Within DFT (r2SCAN), Sr2BiNbO6 (R-3, #148) (lattice parameters set to Ba2BiNbO6 values) is found to have a mean nearest-neighbour (NN) spacing of 2.165 Å and a ⟨dNN⟩ (Sr site, 3-fold coordination) of 2.552 Å.
C5H3ClN2O2 (P1) (at 2 GPa) was studied in SevenNet-0+D3(BJ) (machine-learned potential) (remark: without LO-TO splitting), where its highest Γ-point phonon frequency equals 3293 cm⁻¹.
ordered HfSe1.5Te0.5 (P3m1, #156) was studied in rVV10, where its electronic DOS in a window of about ±0.2 eV centered on the Fermi energy equals 0.204 states/eV per atom, its Hill shear modulus equals 21.05 GPa, its Young's modulus E in the Hill approximation equals 52.12 GPa, its single-crystal elastic constant C11 equals 94.93 GPa, its single-crystal elastic constant C12 equals 19.33 GPa and its single-crystal elastic constant C13 equals 12.54 GPa.
CaSnS2 (P4/nmm, #129) (starting structure Pmn2_1) was studied in hybrid DFT (HSE06), where its ΔEf equals -1.30 eV atom⁻¹.
Ti6N (Cmmm, #65) was studied in MS-PBEl, where its ΔEf equals -0.52 eV atom⁻¹.
Within HISS, CsAuF5 (C2/m, #12) is found to have a lowest zone-center optical phonon frequency (negative if imaginary) of 46.62 cm⁻¹.
Ni4Au (R-3m) was studied in DFT (r2SCAN), where its a-axis lattice constant equals 2.620 Å, its lattice constant c equals 30.95 Å, its theoretical density equals 11.69 g/cc, its mean nearest-neighbour (NN) spacing equals 2.471 Å, its shortest Ni nearest-neighbour distance equals 2.433 Å and its longest Ni–neighbour distance in the first coordination sphere equals 2.742 Å.
Within EAM (force field), PtAl5 (P-3m1, #164) (remark: doubtful: it relaxed to a cell whose proportions differ from the given one's by over 8%) is found to have a lowest zone-center optical phonon frequency (negative if imaginary) of 53.36 cm⁻¹.
ordered Na0.4K0.6Br (C2/m, #12) (lattice parameters set to Na2Tl3Br5 values) was studied in HSE12s, where its calculated Eg equals 5.40 eV.
Within DFT (PBEsol), Ag4AuSn (C2) (-3.6% uniaxial strain along [001], other dimensions held) (remark: doubtful) is found to have an energy relative to the unstrained structure of 13.42 meV per atom.
SrHgC2O6 (R-3, #148) was studied in hybrid DFT (HSE06), where its calculated Eg equals 3.73 eV.
ScRhNiZn (F-43m, #216) was studied in HSEsol, where its electronic DOS in a window of about ±0.2 eV centered on the Fermi energy equals 0.402 states/eV per atom and its ⟨vF⟩ equals 3.864 10⁵ m/s.
BaLa2ZrO6 (R3, #146) was studied in DFT (r2SCAN), where its single-crystal elastic constant C13 equals 66.47 GPa, its single-crystal elastic constant C33 equals 110.1 GPa, its single-crystal elastic constant C44 equals 34.88 GPa, its Poisson's ratio (Voigt–Reuss–Hill average) equals 0.337, its aggregate compressional wave velocity VP equals 5.161 km s⁻¹ and its polycrystalline shear wave velocity equals 2.557 km s⁻¹.
TaMoRu3Pt3 (P-6m2, #187) was studied in rev-vdW-DF2, where its V/N equals 14.8 Å³ per atom.
Within DFT (r2SCAN), Bi2TeO6 (Ccce, #68) is found to have a calculated minimum direct band gap of 2.248 eV.
Within r2SCAN+rVV10, W (P6/mmm, #191) is found to have an electronic DOS in a window of about ±0.2 eV centered on the Fermi energy of 1.240 states/eV per atom and a ⟨vF⟩ of 3.713 10⁵ m/s.
Rb3LuCl6 (R-3, #148) was studied in HISS, where its V/N equals 35.0 Å³ per atom.
Ta4Nb3 (P6/mmm, #191) was studied in RPA@r2SCAN, where its ΔEf equals 0.15 eV atom⁻¹.
white tin (Sn) (+2% (110) biaxial strain, out-of-plane dimension fixed) was studied in PBEsol+D3(BJ), where its electronic DOS in a window of about ±0.2 eV centered on the Fermi energy equals 0.466 states/eV per atom, its ⟨vF⟩ equals 12.78 10⁵ m/s, its direction-averaged Drude plasma frequency equals 9.088 eV, its ρ0λ averaged over transport directions equals 8.361 10⁻¹⁶ Ω m², its energy relative to the unstrained structure equals 8.888 meV per atom and its average in-plane normal stress (+ tensile, − compressive) equals 2.671 GPa.
AuGa (P-6m2) was studied in DFT (r2SCAN) (remark: without LO-TO splitting), where its highest Γ-point phonon frequency equals 152 cm⁻¹.
MgGeP2 (P-4m2, #115) was studied in PBEsol on HSE06 bands+SOC (remark: doubtful), where its hole drift mobility μp (∥ c, T = 300 K) equals 40.30 cm² V⁻¹ s⁻¹.
Within hybrid DFT (HSE06), NaHS (P21/m, #11) (lattice parameters set to NaHSe values) is found to have a mean nearest-neighbour (NN) spacing of 1.843 Å and a d_avg (S site to first-shell neighbours) of 1.345 Å.
Within DFT (LDA), Pb3Sn2Se4Te (R3m, #160) (+4.5% [0001]/[1-100] shear strain) is found to have an energy relative to the unstrained structure of 8.822 meV per atom and a tangential stress of 2.287 GPa.
Zr2Ru3PtSi3 (Amm2, #38) was studied in hybrid DFT (HSE06), where its electronic DOS in a window of about ±0.2 eV centered on the Fermi energy equals 0.403 states/eV per atom.
Within GW (G₀W₀@r2SCAN), GaAl2N3 (Cmc21, #36) is found to have a calculated minimum direct band gap of 5.331 eV. When GaAl2N3 (alloy, P63mc) is measured, the band gap is 4.87 eV (film, optical transmittance and reflectance).
MnGa2S3O (P1, #1) was studied in DFT (PBEsol), where its electron effective mass m* equals 1.24 m_e.
SnPb3 (Pm-3m, #221) was studied in LAK, where its electronic DOS in a window of about ±0.4 eV centered on the Fermi energy equals 0.509 states/eV per atom, its Hill shear modulus equals 8.77 GPa, its Young's modulus E in the Hill approximation equals 24.17 GPa, its Poisson's ratio (Voigt–Reuss–Hill average) equals 0.378 and its aggregate compressional wave velocity VP equals 2.219 km s⁻¹.
Within DFT (PBEsol), CuAu2Zn3 (P4/mmm, #123) is found to have an electronic DOS in a window of about ±0.2 eV centered on the Fermi energy of 0.238 states/eV per atom.
ordered Ba2LaAl0.5In0.5O (I4/mmm, #139) was studied in DFT (r2SCAN), where its V/N equals 30.3 Å³ per atom.
Within M05-2X, ordered Sr0.5Ca0.5LiP (P-3m1, #164) is found to have a calculated minimum direct band gap of 4.328 eV.
Within PET-OMAD-S (machine-learned potential), NaAgHgSiSeTe3 (P1, #1) is found to have a V/N of 29.3 Å³ per atom.
ordered Mg0.2Zn0.8S0.2Se0.8 (R3m, #160) was studied in DFT (r2SCAN), where its V/N equals 22.7 Å³ per atom.